Compound	Symmetry	System	Functional	Remark	Result	measured
CuTaO3	Cmcm	neutral vacancy on the oxygen sublattice (3-fold site), calculated in a cell of 30 atoms	r²SCAN	doubtful: it relaxed to a cell whose proportions differ from the given one's by over 8%	calculated widest gap near the Fermi level 1.542 eV; calculated gap between filled and empty levels 1.542 eV	undoped CuTaO3 (R-3c): band gap = 2.23 eV (powder, diffuse reflectance)
wulfenite (lead molybdate)	-	neutral vacancy on the lead sublattice, calculated in a cell of 24 atoms	HSE03	-	calculated widest gap near the Fermi level 1.982 eV; calculated gap between filled and empty levels 1.242 eV	-
In3GaP4	R3m	neutral Ga vacancy, 32-atom cell	DFT-LDA	-	calculated widest gap near the Fermi level 0.467 eV; calculated gap between filled and empty levels 0.000 eV	In0.75Ga0.25P (P63mc): band gap = 1.6 eV (nanostructure, 10 K, photoluminescence assigned to band-to-band emission)
zinc-blende Si0.5Ge0.5	F-43m	substitutional boron on the silicon site, 1 out of 16	GFN1-xTB (tight binding)	-	calculated widest gap near the Fermi level 0.297 eV; calculated gap between filled and empty levels 0.000 eV	Si0.5Ge0.5 (alloy, amorphous): optical gap = 1.43 eV (film, hydrogenated a-Si,Ge:H, about 50 at.% Ge, magnetron sputtered, Tauc plot)
skippenite (Bi2Se2Te)	R-3m	neutral Bi-on-Se antisite, 35-atom cell	r2SCAN+D3(BJ)	-	calculated widest gap near the Fermi level 0.684 eV; calculated gap between filled and empty levels 0.000 eV	undoped Bi2Se2Te (alloy, R-3m): band gap = 0.25 eV (ARPES at 10-80 K)
cuprous chromite	C2/m	neutral vacancy on the copper sublattice, calculated in a cell of 32 atoms	rSCAN	-	calculated widest gap near the Fermi level 1.917 eV; calculated gap between filled and empty levels 0.000 eV	undoped CuCrO2 (R-3m): band gap = 3.2 eV
GaBAs2	R3m	neutral arsenic-on-gallium antisite defect, calculated in a cell of 28 atoms	HSE06@PBE	-	calculated widest gap near the Fermi level 0.646 eV; calculated gap between filled and empty levels 0.646 eV	-
In3GaN4	Pm	Al substituting for Ga, 1 in 4	HSE03	-	calculated widest gap near the Fermi level 0.998 eV; calculated gap between filled and empty levels 0.998 eV	-
aluminum thiophosphate	P-42c	-	HSE06@PBE	-	calculated widest gap near the Fermi level 3.510 eV; calculated gap between filled and empty levels 3.510 eV	-
ordered CuInS1.5Se0.5	C2	-	PBEsol0	-	calculated widest gap near the Fermi level 1.747 eV; calculated gap between filled and empty levels 1.747 eV	CuInS1.5Se0.5 (alloy, I-42d): band gap = 1.33 eV (film, 295 K, optical transmission)
MgZn2Te3	Imm2	neutral vacancy on the magnesium sublattice, calculated in a cell of 30 atoms	r2SCAN+rVV10	-	calculated widest gap near the Fermi level 2.074 eV; calculated gap between filled and empty levels 0.000 eV	-
ScBiSb2Se6	-	substitutional cadmium on the scandium site in a sheet, 1 out of 4	r²SCAN	-	calculated widest gap near the Fermi level 1.110 eV; calculated gap between filled and empty levels 0.000 eV	-
La3AgGeS7	P63	neutral S vacancy (site 3 of 3), 24-atom cell	HSE06@PBE	-	calculated widest gap near the Fermi level 2.933 eV; calculated gap between filled and empty levels 2.933 eV	undoped La3AgGeS7 (hexagonal, P63): band gap = 2.5 eV
lanthanum copper oxysulfide	P4/nmm	-	GGA-PBEsol	-	calculated widest gap near the Fermi level 1.565 eV; calculated gap between filled and empty levels 1.565 eV	band gap = 3.14 eV (tetragonal, direct)
GaAl2N3	Cm	neutral H interstitial, 24-atom cell	PBE0	doubtful: the moment doesn't fit the electron count, so bands are partly filled on this k-mesh	calculated widest gap near the Fermi level 2.959 eV; calculated gap between filled and empty levels 0.000 eV; net spin moment of the cell 0.750 μB; largest spin moment on one atom 0.212 μB	GaAl2N3 (alloy, P63mc): band gap = 4.87 eV (film, optical transmittance and reflectance)
ordered BeSi0.5Ge0.5As2	I-4	neutral germanium-on-beryllium antisite defect (site 2 of 2), calculated in a cell of 32 atoms	GGA-PBE	-	calculated widest gap near the Fermi level 0.463 eV; calculated gap between filled and empty levels 0.000 eV	-